BiScS3 in R3c by HSE06 hybrid DFT -> calculated direct band gap 2.46 eV
KAgO in I4/mmm by HSE06 hybrid DFT -> calculated direct band gap 2.90 eV, theoretical density 3.99 g/cm3, energy above the convex hull of competing phases -83 meV/atom; vs experiment: KAgO (tetragonal, I-4): density = 4.01 g/cm³ (directly measured density)
Na2LaYF8 in I-4 by HSE06 hybrid DFT -> calculated direct band gap 9.26 eV, theoretical density 4.05 g/cm3, energy above the convex hull of competing phases 2 meV/atom
Ba2MnO3 in C2/c, #15 by r2SCAN+U -> calculated direct band gap 2.78 eV, calculated E_gap with SO coupling 2.74 eV
Ca2Zn3TeS4 in I-4m2 by HSE06 hybrid DFT -> calculated direct band gap 1.91 eV, theoretical density 3.44 g/cm3, energy above the convex hull of competing phases 238 meV/atom
BaCu3O4 in Cmmm, #65 by r2SCAN+U -> calculated direct band gap 1.47 eV, calculated E_gap with SO coupling 1.30 eV
RbSbBrF3 in P-1, #2 by HSE06+D3 -> calculated direct band gap 4.98 eV, calculated E_gap with SO coupling 4.72 eV, theoretical density 4.40 g/cm3, energy above the convex hull of competing phases -17 meV/atom; vs experiment: density = 4.23 g/cm³ (triclinic, single crystal, measured density)
Ca2OS in Pmmn by HSE06 hybrid DFT -> calculated direct band gap 3.57 eV, theoretical density 2.77 g/cm3, energy above the convex hull of competing phases 79 meV/atom
K2Sn2O3 in I213 by HSE06 hybrid DFT -> calculated direct band gap 1.79 eV
bixbyite Y2O3 by HSE06 hybrid DFT -> calculated direct band gap 5.72 eV, theoretical density 5.05 g/cm3, energy above the convex hull of competing phases -580 meV/atom; vs experiment: band gap = 5.6 eV (approximate value), density = 5.03 g/cm³ (cubic, theoretical density)
AgHg2InTe4 in I-42m by HSE06 hybrid DFT -> calculated direct band gap 0.43 eV
beta-SrNH by HSE06 hybrid DFT -> calculated direct band gap 3.14 eV
Ti2Sn3O10 in Cmm2 by HSE06 hybrid DFT -> calculated direct band gap 3.61 eV
InGa3Se4 in P6_3mc, #186 by HSE06 hybrid DFT -> calculated direct band gap 1.67 eV
NdPdI in P-3m1 by HSE06 hybrid DFT (remark: 4f levels left out) -> calculated direct band gap 0.92 eV
AuScSe2 in R-3m, #166 by HSE06 hybrid DFT -> calculated direct band gap 2.35 eV, calculated E_gap with SO coupling 1.46 eV
TiSnO4 in P-421m by HSE06 hybrid DFT -> calculated direct band gap 3.49 eV, calculated E_gap with SO coupling 3.49 eV
spinel MnCr2S4 in Fd-3m by r2SCAN meta-GGA -> calculated direct band gap 1.50 eV
9R perovskite BaSiO3 by HSE06 hybrid DFT -> calculated direct band gap 5.59 eV, calculated E_gap with SO coupling 5.32 eV
beta-NaFeO2-type ZnGeN2 by HSE06 hybrid DFT -> calculated direct band gap 3.27 eV; vs experiment: band gap = 3.4 eV (beta-NaFeO2-type orthorhombic, powder, UV-vis diffuse reflectance)
Ba2LaAg5Se6 in C2/m, #12 by HSE06 hybrid DFT -> calculated direct band gap 2.10 eV
K2SrCdP2 in Pmc21 by r2SCAN meta-GGA -> calculated direct band gap 1.00 eV
SnTe in R3m by HSE06 hybrid DFT -> calculated direct band gap 0.34 eV, calculated E_gap with SO coupling 0.18 eV; vs experiment: SnTe (rock salt): band gap = 0.18 eV (300 K, direct); SnTe (rock-salt, Fm-3m): band gap = 0.3 eV (0 K, direct)
Ba3AsP2 in P-62m, #189 by HSE06 hybrid DFT -> calculated direct band gap 1.28 eV, theoretical density 4.42 g/cm3, energy above the convex hull of competing phases 12 meV/atom
CsAgTe2 in C2/m, #12 by HSE06 hybrid DFT -> calculated direct band gap 1.00 eV
Bi4O4Se3 in Cm by HSE06 hybrid DFT -> calculated direct band gap 1.60 eV, calculated E_gap with SO coupling 0.74 eV
Bi2SiO5 in Cmc21 by r2SCANh -> calculated direct band gap 4.04 eV, calculated E_gap with SO coupling 3.70 eV, theoretical density 7.87 g/cm3, energy above the convex hull of competing phases 14 meV/atom
kesterite Cu2ZnSiTe4 by HSE06 hybrid DFT -> calculated direct band gap 1.48 eV, calculated E_gap with SO coupling 1.05 eV; vs experiment: Cu2ZnSiTe4 (stannite, I-42m): band gap = 1.47 eV (300 K, direct); Cu2ZnSiTe4 (tetragonal, I-42m): band gap = 1.47 eV
Al4SiC4 in Pnma, #62 by HSE06 hybrid DFT -> calculated direct band gap 2.07 eV; vs experiment: Al4SiC4 (hexagonal wurtzite-type Al4SiC4, P63mc): smallest direct gap = 3.2 eV (phase modulated spectroscopic ellipsometry)
Cd2ZnS3 in Cc, #9 by HSE06 hybrid DFT -> calculated direct band gap 2.44 eV
AsPO5 in P2_12_12_1, #19 by r2SCAN meta-GGA -> calculated direct band gap 3.29 eV
Ag2MgGeO4 in I-4, #82 by HSE06 hybrid DFT -> calculated direct band gap 2.19 eV